First-principles data

* HgS (Pmn21): r2SCAN meta-GGA V/N 25 Å^3/atom [lab value: HgS (F-43m): volume = 25.05 Å³/atom (diffraction)]
* hexagonal Hf2GeN (P63/mmc, No. 194), O on the N site (ON), 1 in every 8 substituted: HSE06 hybrid DFT substitution energy E_sub -0.4 eV
* cubic AlCr4Te8(001) slab (F-43m, No. 216), d_slab = 16.6 Å: PBEsol+DMFT calculated energy band gap 0.0 eV
* orthorhombic H2MnOCl2 (Pnma, No. 62): HSE06 hybrid DFT calculated widest gap in the density of states around E_F 4.853 eV, calculated electronic gap between occupied and empty levels 4.853 eV, highest spin magnetic moment among all atomic sites 4.389 μ_B